First-principles data

Task: estimate the r2SCAN meta-GGA result for ZrAsBr in P3m1 (remark: doubtful: it includes the strain energy of another functional's geometry).
Answer: heat of formation -1.17 eV per atom

Task: estimate the revPBE result for scheelite-type RbTcO4.
Answer: volume 22.2 A^3/atom
In experiments on it, the volume is 18.70 Å³/atom (diffraction).